Simulation summary

With r2SCAN meta-GGA, we obtain for the (10-11) surface of Y4CuAu3Si4 (space group P63/mmc) a surface formation energy of 1.26 J/m2.

Calculations on a CoCrO3(01-12) slab (space group R3c, #161) with r2SCAN meta-GGA yield a surface formation energy of 1.63 J/m2.

Calculations on Cs2CaSnBr6 (space group P21/c, #14) with r2SCAN+rVV10 yield an atomic volume of 37.0 Å3/atom.

With r2SCAN meta-GGA, we obtain for a LaZr2N4(110) slab (space group Fd-3m, #227) a surface formation energy of 1.02 J/m2.

Calculations on SrLa2Co2ThO8 (space group P4/nbm) with HSE06 hybrid DFT yield a largest local moment of 2.47 μ_B, a μ_0M_s of 0.00 T and an energy by which FM order is favored over the best competing order of -67 meV per magnetic atom.

Calculations on MoCrAl4 (space group F222) with r2SCAN meta-GGA yield a largest local moment of 2.98 μ_B, a μ_0M_s of 0.00 T, an absolute value of the spin polarization at EF of 0.00 % and an energy by which FM order is favored over the best competing order of -107 meV per magnetic atom.

With r2SCAN+rVV10, we obtain for RbTaV2O8 (space group P2/c) a total magnetic moment per atom of 0.00 Bohr magnetons per atom.

Calculations on Tl3AsS3 (space group R3m, #160) with r2SCAN+rVV10 yield an atomic volume of 26.4 Å3/atom. Measurements on it find a volume of 26.41 Å³/atom (diffraction).

Calculations on Ba6Sr4V6O25 (space group P3, #143) with r2SCAN meta-GGA yield a formation enthalpy of -3.11 eV/atom.

With r2SCAN meta-GGA, we obtain for Pb3Zr2TiO9 (space group P3m1) a density of 7.92 g/cc, an energy relative to competing phases of 34 meV atom⁻¹ and a cohesive energy (E_coh) of 5.96 eV/atom.

With r2SCAN+rVV10, we obtain for ScAlTe (space group P4/nmm, #129) a formation enthalpy of -0.72 eV/atom.

With r2SCAN meta-GGA, we obtain for Ba7Ir2O14 (space group P1, #1) a formation enthalpy of -2.11 eV/atom.

Calculations on GdGa18B5N24 (space group P1) with r2SCAN meta-GGA yield a formation enthalpy of -0.65 eV/atom.

With r2SCAN+rVV10, we obtain for Ag2CdO(CO3) (space group Pmma, #51) a formation enthalpy of -0.89 eV/atom.

Calculations on GdAg8CuHg14Ga8S32 (space group P1, #1) with HSE06 hybrid DFT yield a calculated band-gap energy of 1.23 eV.

Calculations on Cs2NiAs2 (space group Cmcm, #63) with r2SCAN meta-GGA yield a shear modulus of elasticity of 10 GPa and a Young's modulus of elasticity of 26 GPa.

With r2SCAN meta-GGA, we obtain for a Ca3Al2Si3O12(110) slab (space group Ia-3d, #230) a surface formation energy of 1.66 J/m2.

Calculations on Cu2SiS3 (space group Imm2, #44) with r2SCAN meta-GGA yield a formation enthalpy of -0.54 eV/atom.

With r2SCAN meta-GGA, we obtain for SrC2-II an atomic volume of 19.3 Å3/atom. Experiment gives it a volume of 19.25 Å³/atom (diffraction).

With r2SCAN meta-GGA, we obtain for Ni9IrPt2 (space group C2/m, #12) a bulk modulus B of 232 GPa.

With a fit to the RPA's screening (on r2SCAN's bands), we obtain for ScInAl2O6 (space group Pna21) a range-separation parameter μ of 1.43 Å⁻¹.

Calculations on the (22-1) surface of clinopyroxene MgGeO3 (space group C2/c) with r2SCAN meta-GGA yield a surface formation energy of 1.17 J/m2.

With r2SCAN+rVV10, we obtain for ZnGa2SnN4 (space group Pc) a bulk modulus B of 178 GPa.

With r2SCAN meta-GGA, we obtain for K2Li4Au3 (space group I4/mmm, #139) a density of 5.30 g/cc, an energy relative to competing phases of 94 meV atom⁻¹, a cohesive energy (E_coh) of 2.33 eV/atom and a DOS(EF) of 0.46 per eV per atom.